Formula & Space group & Case & observed & Method & Remark & Result \\
\hline
α-SrHPO4 & P-1 & - & - & a search for surface states (r2SCAN) & may differ on a face or cut of like energy & surface band gap (semilocal DFT) 5.81 eV \\
HfBaP2 & R-3m, #166 & - & - & r2SCAN & - & calculated density 6.38 g/cm3; signed distance to the hull of all other phases (positive above) 17 meV atom⁻¹; crystal binding energy relative to isolated atoms 5.11 eV atom⁻¹; DOS at EF 0.12 per eV per atom \\
In4GeS4 & Pa-3, #205 & (2 1 0) slab & - & r2SCAN & - & surface energy σ 0.6 J/m^2 \\
CaTbScO4 & Pnma & - & - & HSE06 & 4f levels left out & calculated bandgap energy 5.0 eV \\
Ta9S & P4/nmm, #129 & - & - & r2SCAN+D4 & - & elastic shear modulus 64 GPa; Young's modulus 163 GPa \\
pyrochlore Pt2Y2O7 & - & - & - & HSE06 & - & calculated bandgap energy 3.1 eV \\
Mg3Sr2Se5 & C2/m, #12 & - & - & a fit to the RPA's screening (on r2SCAN's bands) & - & inverse screening length μ 1.22 Å⁻¹ \\
Ir9O & Pmmn & - & - & r2SCAN & - & formation energy from the elements 0.0 eV atom⁻¹ \\
CrGd2O6 & C2/c, #15 & (4 2 -1) slab, on: anion & - & r2SCAN & - & anion-site hydrogen adsorption energy ΔE_ads -2.64 eV \\
Mo2Nb3Si3C & P63/mcm, #193 & (10-11) slab & - & r2SCAN & - & work function 4.1 eV \\
GaZn3O4 & I-42m, #121 & - & - & r2SCAN & - & cell volume per atom 12 Å3/atom \\
scheelite-type WBaO4 & I41/a, #88 & - & formation enthalpy -407.7 kcal/mol (298 K) & r2SCAN & - & formation energy from the elements -2.9 eV atom⁻¹ \\
CdCo8MgB8 & P21/m, #11 & - & - & r2SCAN & - & bulk modulus K 198 GPa \\
LaZnPO & P4/nmm & - & - & r2SCAN+rVV10 & - & elastic shear modulus 48 GPa; Young's modulus 121 GPa \\
Al9Au2PtBa3 & P4/nmm, #129 & - & - & r2SCAN & - & cell volume per atom 23 Å3/atom \\
Ag7HgAsO8STe2 & P21, #4 & (0 0 1) slab, another cut & - & r2SCAN & - & surface energy σ 0.4 J/m^2 \\
CaCdBeSO4F4 & Pmma, #51 & - & - & r2SCAN & - & calculated density 3.52 g/cm3; signed distance to the hull of all other phases (positive above) 40 meV atom⁻¹; crystal binding energy relative to isolated atoms 4.72 eV atom⁻¹ \\
perovskite LuNdO3 & - & - & - & r2SCAN, of the electrons alone, at long wavelengths & - & birefringence magnitude 0.071; index of refraction 2.072 \\
V2ZnO6 & P-1, #2 & - & V2ZnO6 (C2/m): smallest direct gap 2.6 eV (powder, diffuse reflectance) & r2SCAN & - & calculated minimum vertical gap between the valence and conduction bands 2.60 eV \\
Co3Ge & P-6m2, #187 & - & - & PBEsol & - & cell volume per atom 11 Å3/atom \\
Na2WO4 & Fd-3m & (110) surface & - & r2SCAN & - & surface energy σ 0.7 J/m^2 \\
Mn3Mg2O8 & R-3m, #166 & - & - & r2SCAN+U & - & calculated density 4.12 g/cm3 \\
Ti4Si2N3 & P63/mmc, #194 & - & - & r2SCAN & - & calculated density 4.63 g/cm3; signed distance to the hull of all other phases (positive above) 87 meV atom⁻¹; crystal binding energy relative to isolated atoms 6.11 eV atom⁻¹; DOS at EF 0.44 per eV per atom \\
CrBa3O5 & P4/mmm, #123 & - & - & PBEsol & the magnetic order is undecided & largest atomic magnetic moment 1.59 μ_B; net magnetization 0.17 T; modulus of the electron spin polarization P(EF) 100 %; energy gain of the FM state over the most stable alternative spin configuration 1 meV per magnetic atom \\